[SevenNet-0+D3(BJ) (machine-learned potential)] Sb2CO5 (Imm2): cell volume per atom = 13 Å3/atom
[r2SCAN] InCuGa2O4 (P-6m2): cell volume per atom = 12 Å3/atom
[SevenNet-l3i5 (machine-learned potential)] SnO2 (Fd-3m): cell volume per atom = 30 Å3/atom [lab value: SnO2 (P42/mnm): volume = 11.97 Å³/atom (diffraction)]
[AM05] TaSiC2 (P63mc): cell volume per atom = 12 Å3/atom
[PET-OMat-S (machine-learned potential)] LaTiFe4Si4 (C2/m): cell volume per atom = 15 Å3/atom
[PBEsol] InCuO (P2/c): cell volume per atom = 17 Å3/atom
[CHGNet 0.3.0+D3(BJ) (machine-learned potential)] perovskite BaZrS3 (Pnma), (010) biaxial strain, ε = -1.5%: cell volume per atom = 24 Å3/atom
[PBEsol] NaYSe2 (R-3m): cell volume per atom = 25 Å3/atom
[AM05] Heusler MnRh2Ge (Fm-3m): cell volume per atom = 13 Å3/atom
[PBEsol] Nb4CN3 (Fmm2): cell volume per atom = 11 Å3/atom
[PBEsol] W2MoGe3Si3 (I4mm): cell volume per atom = 14 Å3/atom
[SevenNet-l3i5 (machine-learned potential)] AuAlSbCl (R3m), at 1.5 GPa: cell volume per atom = 23 Å3/atom
[r2SCAN] HfZrTi2O8 (C222), uniaxial strain ∥ [010]: -1.5%: cell volume per atom = 13 Å3/atom
[LDA] AgSnF6 (P-1), (001) biaxial strain, ε = -3%: cell volume per atom = 13 Å3/atom [lab value: unstrained AgSnF6 (P-1): volume = 14.73 Å³/atom (diffraction)]
[PBEsol] Ba2CuWO6 (P4/mmm), P4/mmm ordered phase, 33% dissimilar pairs: cell volume per atom = 14 Å3/atom [lab value: Ba2CuWO6 (I4/m): volume = 13.37 Å³/atom (diffraction)]
[Stillinger-Weber (force field)] Cd3Hg3SeTe5 (Cm), uniaxial strain ∥ [100]: -1%: cell volume per atom = 33 Å3/atom